Computed values

When tetragonal ordered PbS₀.₂₅Se₀.₇₅ (space group P4/mmm, no. 123) is calculated with MACE-MPA-0 (machine-learned potential), the volume is 30 Å³/atom.

We ran vdW-DF2 on monoclinic In₂Ag₂STe₃ (space group C2, no. 5) and found that its volume is 35 Å³/atom.

When monoclinic AlGa₂ScN₄ (space group Pm, no. 6) is calculated with rSCAN, the volume is 12 Å³/atom.

When orthorhombic ordered W₁.₅Mo₁.₅Al (space group Pmm2, no. 25) is calculated with r²SCAN+SOC, the volume is 15 Å³/atom.

We ran GGA-PBEsol on monoclinic AuInAs₂ (space group C2/m, no. 12) and found that its volume is 22 Å³/atom.

When monoclinic ZrLaTe₃ (space group C2/m, no. 12) is calculated with r²SCAN, the volume is 32 Å³/atom.

When trigonal PbSr₅Te₆ (space group P3̄1m, no. 162) is calculated with HSE, the volume is 38 Å³/atom.

When tetragonal Ir₂Ta (space group I4₁/amd, no. 141) is calculated with PET-OMat-S (machine-learned potential), the volume is 16 Å³/atom.

We ran r²SCAN on Mg5La2Sc (space group I4/mmm) and found that its volume is 27 Å³/atom.

When monoclinic Ga₄B₂N₄AsP (space group Cm, no. 8) is calculated with r²SCAN+rVV10, the volume is 12 Å³/atom.

We ran MEAM (force field) on Ti7Co6 (space group R-3m) and found that its volume is 13 Å³/atom.

When hexagonal Sr₃NBi (space group P6₃/mmc, no. 194) is calculated with MACE-MPA-0+D3(BJ) (machine-learned potential), the volume is 29 Å³/atom.

We ran GGA-PBEsol on CrRu3 (space group P63/mmc) and found that its volume is 13 Å³/atom.

We ran MACE-MPA-0 (machine-learned potential) on PbS2 (space group Pnnm) and found that its volume is 29 Å³/atom.

When tetragonal MnGe₄Se₅ (space group I4, no. 79) is calculated with SevenNet-l3i5 (machine-learned potential), the volume is 23 Å³/atom.

We ran r²SCAN on monoclinic Ni₂PtRh₂Co₃ (space group Cm, no. 8) and found that its volume is 12 Å³/atom.

When orthorhombic Ir₁₀MoV (space group Imm2, no. 44) is calculated with SevenNet-0 (machine-learned potential), the volume is 14 Å³/atom.

We ran PET-OMat-S (machine-learned potential) on Ir4Ni4Pd (space group I4/mmm) and found that its volume is 13 Å³/atom.

When tetragonal SnRu₄La₄GeSi₂ (space group I4mm, no. 107) is calculated with GGA-PBEsol, the volume is 22 Å³/atom.

We ran HSE on tetragonal ReSrSi (space group P4/nmm, no. 129) and found that its volume is 24 Å³/atom.

We ran GGA-PBEsol on tetragonal Au₄Pd₂Ca (space group I4/mmm, no. 139) and found that its volume is 18 Å³/atom.

When tetragonal VEuO₄ (space group I4₁/a, no. 88) is calculated with r²SCAN, the volume is 12 Å³/atom.

When rhombohedral Al₃PtW₂ (space group R3̄m, no. 166) is calculated with vdW-DF3-opt2, the volume is 15 Å³/atom.

When triclinic Sn₄Ni₃ (space group P1̄, no. 2) is calculated with GGA-PBEsol, the volume is 17 Å³/atom. As measured, Sn4Ni3 (C2/m) has a volume of 17.86 Å³/atom (diffraction).